Li3Ag [Fm-3m] by TPSS -> electronic density of states near the Fermi level (within about 0.2 eV) 0.361 states/eV per atom, average Fermi velocity 7.757 10⁵ m/s
Hg2SSe [P-4m2] by DFT (PBEsol) -> computed energy gap 0.00 eV
half-Heusler TiPtGe, uniaxial strain ε = +2.4% along [001] by DFT (PBE) -> strain energy E_s 3.199 meV per atom, axial stress under uniaxial loading (tensile positive) 2.449 GPa
IrPdNi2Ge4 [Pm] by WC (remark: doubtful: the average over energy may be far from the value at the Fermi level itself, and can even change the other way) -> electronic density of states near the Fermi level (within about 0.2 eV) 0.327 states/eV per atom
Cd4SnSiO8 [C2/m] by PW91 -> computed direct gap E_g,dir 0.338 eV
W6PtPd [P4/mmm] by r2SCAN meta-GGA -> electronic density of states near the Fermi level (within about 0.2 eV) 0.720 states/eV per atom
Pt2Cu3 [R-3m], +2% isotropic strain within the (11-20) plane by MEAM (force field) -> strain energy E_s 8.311 meV per atom, mean in-plane stress σ_∥ (positive = tensile) 4.871 GPa
Cd2SSe [P3m1], P3m1 atomic arrangement with 12% mixed pairs by PET-MAD-S 1.6 (machine-learned potential) -> E_rel (reference: P3m1 ordering, 25% unlike pairs) -0.480 meV per atom
Pt4Pd3NiSi8 [Pm], +2% isotropic strain within the (001) plane by DFT (PBEsol) -> computed energy gap 0.00 eV
wurtzite CdS [P6_3mc], +2% isotropic strain within the (0001) plane by DFT-LDA -> strain energy E_s 6.175 meV per atom, mean in-plane stress σ_∥ (positive = tensile) 2.071 GPa
RuAl [Pm-3m], on the lattice of NiAl by DFT (PBEsol) -> Voigt-Reuss-Hill Poisson ratio ν_VRH 0.300, speed of sound (longitudinal, polycrystalline) 7.963 km/s, transverse elastic wave velocity in the polycrystal 4.257 km/s, θ_D from elastic constants 622.1 K; vs experimental value: unstrained RuAl (Pm-3m): Poisson's ratio 0.28 (polycrystal, experimental column of Table 8)
trigonal Se [P3_221], under 6 GPa by PBE+D3(BJ) -> cell parameter a 3.765 Å, c 5.160 Å, density ρ 6.210 g/cm^3, average nearest-neighbor distance 2.471 Å, min. Se–1NN distance 2.471 Å, largest Se–ligand distance in the first coordination shell 2.471 Å; vs experimental value: Se (gray (metallic), hexagonal, P3121) at ambient pressure: density 4.81 g/cm³ (293 K); Se (γ, A8, P3121) at ambient pressure: a = 4.366, c = 4.954 Å (298 K)
Sr2HfRuO6 [C2/m] by vdW-DF-C09 -> magnetic moment per atom 0.19 μ_B/atom
rock salt PbSe [Fm-3m] by PW91 -> volume per atom 29.8 Å³/atom; vs experimental value: volume 28.71 Å³/atom (diffraction)
ZnO by GW (G0W0@PBE) -> computed energy gap 1.94 eV; vs experimental value: band gap 3.37 eV (powder, 10 K, photoluminescence)
Y2CrMnO6 [P-6m2], +1.2% isotropic strain within the (10-10) plane by DFT (PBE) -> c 11.80 Å, density ρ 4.924 g/cm^3, average nearest-neighbor distance 2.018 Å, min. Y–1NN distance 2.269 Å, largest Y–ligand distance in the first coordination shell 2.300 Å, strain perpendicular to the (10-10) plane -1.266 %
Pt5Ni3Ge2Si6 [Pm], uniaxial strain ε = +0.75% along [100] by vdW-DF -> electronic density of states near the Fermi level (within about 0.4 eV) 0.302 states/eV per atom
Ti2VCu3 [P3m1], under 6 GPa by AM05 -> electronic density of states near the Fermi level (within about 0.2 eV) 0.876 states/eV per atom
CdP2 [P2_1/c] by DFT (PBE) -> volume per atom 24.1 Å³/atom; vs experimental value: CdP2 (Pna21): volume 23.07 Å³/atom (diffraction)
PbCdGeTe4 [I-4] by DFT (PBEsol) -> cell parameter a 7.162 Å, c 9.783 Å, density ρ 5.973 g/cm^3, average nearest-neighbor distance 2.712 Å
Sn3C2Ge [P3m1] by PET-OMAD-S (machine-learned potential) -> G_VRH 37.13 GPa, Hill Young's modulus E_H 97.75 GPa, stiffness matrix element C11 132.8 GPa, stiffness matrix element C12 58.85 GPa, stiffness matrix element C13 63.99 GPa, stiffness matrix element C33 163.1 GPa
ZrTi3V2N6 [Pmm2] by WC -> electronic density of states near the Fermi level (within about 0.4 eV) 0.576 states/eV per atom
Y3InN4 [R-3m] by SevenNet-0 (machine-learned potential) -> enthalpy of formation -1.23 eV atom⁻¹
TaMoS2Se2 [P3m1] by DFT (PBE) -> computed energy gap 0.00 eV
Na4Br3Cl [Pm-3m], -1% isotropic strain within the (001) plane by DFT (PBEsol) -> CBM effective mass 0.32 m_e
SnSiGe2 [C2/m], +2% isotropic strain within the (001) plane by PET-OMat-S (machine-learned potential) -> strain energy E_s 6.781 meV per atom, mean in-plane stress σ_∥ (positive = tensile) 2.063 GPa
TiSiO4 [P2], +1.5% isotropic strain within the (100) plane by DFT (PBEsol) -> strain energy E_s 0.436 meV per atom, mean in-plane stress σ_∥ (positive = tensile) 0.683 GPa
VSn2S6, 2D sheet, under an in-plane biaxial strain of +2% by DFT (PBE) (remark: doubtful) -> electronic density of states near the Fermi level (within about 0.2 eV) 0.433 states/eV per atom, strain energy E_s 7.662 meV per atom, average in-plane stress (tensile positive) 1.478 N/m
TiO2 [P4_2nm] by DFT (PBE) (remark: doubtful) -> average nearest-neighbor distance 1.925 Å
BaTi2SnS6 [P4/mmm], under 1 GPa by r2SCAN meta-GGA (remark: doubtful) -> electronic density of states near the Fermi level (within about 0.2 eV) 0.187 states/eV per atom
MoWSe4 [P-6m2], using the MoWS4 cell parameters by HSE06@PBE -> computed energy gap 0.97 eV; vs experimental value: Mo0.5W0.5Se2 (monolayer, P63/mmc): optical gap 1.57 eV (monolayer, 300 K, photoluminescence)
Cd2AsBr [P-6m2], on the lattice of Cd2AsI by r2SCAN meta-GGA -> electronic density of states near the Fermi level (within about 0.2 eV) 0.196 states/eV per atom, average Fermi velocity 3.781 10⁵ m/s